First-principles data

Task: estimate the HSE06 result for a neutral Ta-site vacancy (VTa) in K3TaSeTe3 (R3m) (32-atom cell).
Answer: calculated largest spacing between adjacent energy levels near the Fermi level 0.847 eV, calculated occupied-unoccupied gap 0.847 eV, total spin magnetic moment of the cell 1 μB and maximum local spin moment 0.139 μB

Task: estimate the r2SCAN result for ordered Cd0.5Zn0.5Te (P1).
Answer: calculated largest spacing between adjacent energy levels near the Fermi level 1.402 eV and calculated occupied-unoccupied gap 1.402 eV

Q: What does HSE06 give for a Ba-for-Nb substitution (BaNb) in fergusonite YNbO4 (C2/c) (1 in 4)?
A: The calculated largest spacing between adjacent energy levels near the Fermi level is 2.177 eV, the calculated occupied-unoccupied gap is 2.147 eV, the total spin magnetic moment of the cell is 3 μB and the maximum local spin moment is 0.657 μB.
Experimentally, undoped YNbO4 (monoclinic fergusonite, C2/c) has a band gap of 4.55 eV (powder, UV-vis diffuse reflectance).

Task: estimate the HSE06 result for a neutral O interstitial in LaTaN2O (Pmc21) (40-atom cell).
Answer: calculated largest spacing between adjacent energy levels near the Fermi level 1.966 eV and calculated occupied-unoccupied gap 1.966 eV
As measured, undoped LaTaN2O (monoclinic perovskite, C2/m) has a band gap of 1.95 eV (powder, UV-vis diffuse reflectance).

Task: estimate the PBE0 result for a neutral Fe vacancy in Sr3HfFe2O9 (P-3m1) (45-atom cell) (remark: doubtful).
Answer: calculated largest spacing between adjacent energy levels near the Fermi level 0.461 eV and calculated occupied-unoccupied gap 0.000 eV

Q: What does mBEEF give for InAl4P2As3 (Imm2)?
A: The calculated largest spacing between adjacent energy levels near the Fermi level is 1.768 eV and the calculated occupied-unoccupied gap is 1.768 eV.

Q: What does HSEsol give for a neutral O interstitial (O_{i}) in ordered Mg0.25Cd0.75Te (I-42m) (40-atom cell)?
A: The calculated largest spacing between adjacent energy levels near the Fermi level is 1.851 eV and the calculated occupied-unoccupied gap is 1.851 eV.

Q: What does HSE06 give for a Cd-for-Ga substitution (CdGa) (6-fold site) in Ga2GeO5 (Pnnm) (1 in 8) (remark: doubtful)?
A: The calculated largest spacing between adjacent energy levels near the Fermi level is 3.414 eV, the total spin magnetic moment of the cell is 0.000 μB and the maximum local spin moment is 0.000 μB.

Q: What does r²SCAN+D3(BJ) give for Ga2AlN3 (C2221)?
A: The calculated largest spacing between adjacent energy levels near the Fermi level is 3.062 eV and the calculated occupied-unoccupied gap is 3.062 eV.
Experiment gives Ga2AlN3 (alloy, P63mc) a band gap of 4.09 eV (film, photoluminescence peak).

Task: estimate the HSE06 result for rhombohedral BaBiO3.
Answer: calculated largest spacing between adjacent energy levels near the Fermi level 0.801 eV and calculated occupied-unoccupied gap 0.801 eV

Q: What does HSE06+D3 give for Sn4PtS9Se (Cm)?
A: The calculated largest spacing between adjacent energy levels near the Fermi level is 2.264 eV and the calculated occupied-unoccupied gap is 2.264 eV.

Q: What does sX-LDA give for a P-for-N substitution (PN) in Sr2H3NO6 (P-62m) (16.7% P)?
A: The calculated largest spacing between adjacent energy levels near the Fermi level is 4.885 eV and the calculated occupied-unoccupied gap is 4.885 eV.

Task: estimate the HSE06 result for a Bi-for-Pt substitution (BiPt) (next to 3 Se and 3 Te) in a sheet of Pt3Se4Te2 (1 in 9).
Answer: calculated largest spacing between adjacent energy levels near the Fermi level 0.744 eV, total spin magnetic moment of the cell 1 μB and maximum local spin moment 0.114 μB

Task: estimate the DD-RSH-CAM result for an Al-for-In substitution (AlIn) (site 1 of 2) in ScIn4GaN6 (scandium indium gallium nitride) (P3) (1 in 12).
Answer: calculated largest spacing between adjacent energy levels near the Fermi level 2.253 eV and calculated occupied-unoccupied gap 2.253 eV

Q: What does HSE06 give for Zn2Sn2AsSb3 (C2)?
A: The calculated largest spacing between adjacent energy levels near the Fermi level is 0.423 eV and the calculated occupied-unoccupied gap is 0.423 eV.

Task: estimate the r²SCAN+D3(BJ) result for Ga5Al3Se7S (P3m1).
Answer: calculated largest spacing between adjacent energy levels near the Fermi level 1.263 eV and calculated occupied-unoccupied gap 1.263 eV

Task: estimate the HSE06 result for a neutral B-site vacancy (VB) (site 4 of 4) in GaB2P3 (Cm) (24-atom cell) (remark: doubtful: the cell, or its vacuum, may be too small for this result).
Answer: calculated largest spacing between adjacent energy levels near the Fermi level 1.339 eV and calculated occupied-unoccupied gap 0.000 eV

Task: estimate the DD-r²SCANH+SOC result for W2MoTe6 (tungsten molybdenum telluride) (P3m1).
Answer: calculated largest spacing between adjacent energy levels near the Fermi level 0.903 eV and calculated occupied-unoccupied gap 0.903 eV

Q: What does r²SCAN+D3(BJ) give for Sr2Ta2O7 (strontium tantalum oxide) (Cmcm)?
A: The calculated largest spacing between adjacent energy levels near the Fermi level is 3.481 eV and the calculated occupied-unoccupied gap is 3.481 eV.
As measured, it has a band gap of 4.6 eV.

Q: What does HISS+SOC give for Hf2TiO6 (hafnium titanium oxide) (P4_2/mnm)?
A: The calculated largest spacing between adjacent energy levels near the Fermi level is 5.189 eV and the calculated occupied-unoccupied gap is 5.189 eV.

Q: What does HSE06 give for rutile SnO2 (P4_2/mnm)?
A: The calculated largest spacing between adjacent energy levels near the Fermi level is 2.928 eV and the calculated occupied-unoccupied gap is 2.928 eV.
Experimentally, it has a band gap of 3.6 eV (rutile, single crystal).

Q: What does r2SCAN give for neutral In on the Al site (InAl) in ordered In0.75Al0.25As (Amm2) (32-atom cell)?
A: The calculated largest spacing between adjacent energy levels near the Fermi level is 0.539 eV and the calculated occupied-unoccupied gap is 0.539 eV.

Task: estimate the HSE06 result for an Er-for-Gd substitution (ErGd) in A-Gd2O3 (1 in 12) (remark: doubtful).
Answer: calculated largest spacing between adjacent energy levels near the Fermi level 5.345 eV
In experiments on undoped Gd2O3 (cubic, Ia-3), the band gap is 5.4 eV.

Q: What does HSE06 give for a F-for-O substitution (FO) in Na2H4AlO4Cl (P4/nmm) (1 in 16)?
A: The calculated largest spacing between adjacent energy levels near the Fermi level is 5.986 eV and the calculated occupied-unoccupied gap is 0.000 eV.